Calculated properties

## γ-GaSe, under an applied pressure of 1.5 GPa
rev-vdW-DF2 results
computed smallest direct gap: 0.616 eV
lab value: GaSe (R3m) at ambient pressure: band gap = 2.0 eV

## ordered PbZnSe₀.₅Te₁.₅ (P-4m2, #115)
GW (G₀W₀@HSE06) results
computed smallest direct gap: 1.506 eV
median optical transition energy: 4.115 eV

## Li2MoSe4 (Fd-3m)
GW (G₀W₀@HSE06) results
computed smallest direct gap: 1.434 eV

## Cd2Ta2O7 (C2/m), on the lattice of Ca2Ta2O7
M05-2X results
computed smallest direct gap: 7.991 eV

## Sr₃WO₆ (C2/m, #12), (010) in-plane biaxial strain of +1%
r²SCAN0 results
computed smallest direct gap: 5.656 eV

## MgNbVO₆ (Cm, #8)
B3PW91 results
computed smallest direct gap: 4.469 eV

## C₂H₈CdN₂O₄Te₂ (P2₁/c, #14), under an applied pressure of 8 GPa
HSE06 results
computed smallest direct gap: 2.992 eV
directionally averaged hole effective mass (harmonic mean): 1.323 m_0

## SnGe4Te5 (Cm), -1% uniaxial strain along [100]
LDA results
computed smallest direct gap: 0.331 eV

## MgV₂O₂F₈ (C2/m, #12), (001) in-plane biaxial strain of -1%
CAM-B3LYP results
computed smallest direct gap: 8.860 eV

## AlB₂P₂Sb (P3m1, #156)
HSE06 results
computed smallest direct gap: 1.344 eV

## SrSnP₂O₈ (C2/m, #12)
HSE06 results
computed smallest direct gap: 6.004 eV
directionally averaged hole effective mass (harmonic mean): 1.944 m_0

## Zn₂LaAuTe₄ (P2/m, #10), under an applied pressure of 1 GPa
HSE06 results
remark: doubtful
computed smallest direct gap: 0.311 eV

## Ge₂Nb₂O₇ (C2/m, #12)
HSE06 results
computed smallest direct gap: 3.289 eV

## Cu₄AlGa₂BS₈ (C2, #5)
WC results
computed smallest direct gap: 1.350 eV

## GaBSi4P2 (I-4)
HSE12 results
computed smallest direct gap: 1.077 eV

## SrSiO₃ (Pm-3m, #221)
HSE06 results
computed smallest direct gap: 5.454 eV
directionally averaged hole effective mass (harmonic mean): 0.859 m_0

## BaLiSeF (P4/nmm, #129)
r2SCAN results
computed smallest direct gap: 3.692 eV

## TlSbTe2 (R-3m), at 3 GPa
HSE06 results
computed smallest direct gap: 0.146 eV

## InGa₃BP₅ (R3m, #160), (11-20) in-plane biaxial strain of -0.75%
GW (G₀W₀@r²SCAN) results
computed smallest direct gap: 0.874 eV

## Pb₂TiO₄ (I4/mmm, #139), under an applied pressure of 12 GPa
RS-DDH results
computed smallest direct gap: 2.405 eV

## rock salt CaO, (110) in-plane biaxial strain of -1.2%
HSE06 results
computed smallest direct gap: 5.671 eV
directionally averaged hole effective mass (harmonic mean): 0.871 m_0
total energy per atom referenced to zero strain: 3.164 meV atom⁻¹
average in-plane normal stress (+ tensile, − compressive): -3.107 GPa
lab value: unstrained CaO (NaCl structure, Fm-3m): smallest direct gap = 6.88 eV (2 K, at X)

## Rn (Im-3m, #229)
LDA results
computed smallest direct gap: 4.668 eV

## KInP₂S₇ (C2, #5)
GW (G₀W₀@r²SCAN) results
computed smallest direct gap: 3.740 eV

## CO₂ (C2/c, #15)
LDA results
computed smallest direct gap: 6.364 eV

## ordered Hg₀.₅Zn₀.₅Se₀.₇₅Te₀.₂₅ (C2, #5), lattice parameters set to Cd₂Zn₂Se₃Te values
r2SCAN results
computed smallest direct gap: 0.417 eV

## Ga3Al5P7As (R3m), +1.5% biaxial strain in the (0001) plane, other dimensions held
PBEsol results
computed smallest direct gap: 1.457 eV

## Sr2ScAuO6 (Fm-3m), at 9 GPa
HSE06 results
computed smallest direct gap: 3.532 eV

## CaHfN2 (P4/nmm)
DD-RSH-CAM results
computed smallest direct gap: 3.118 eV

## KAlSe2 (I4/mcm)
HSE06 results
computed smallest direct gap: 4.049 eV

## Cs₂Hg₂Te₃ (C2/m, #12), sheared by +4.5% between the [100] and [010] axes
rSCAN results
computed smallest direct gap: 0.508 eV

## ordered W₀.₅Mo₀.₅S₁.₅Se₀.₅, sheet, uniaxially strained in-plane by +2%, normal to a shortest lattice vector
GW (G₀W₀@r²SCAN) results
computed smallest direct gap: 2.525 eV

## BaZrPbO₅ (C2/c, #15), under biaxial strain of +1% in the (100) plane, other dimensions fixed
HSE06 results
computed smallest direct gap: 2.675 eV
total energy per atom referenced to zero strain: 2.109 meV atom⁻¹
average in-plane normal stress (+ tensile, − compressive): 2.296 GPa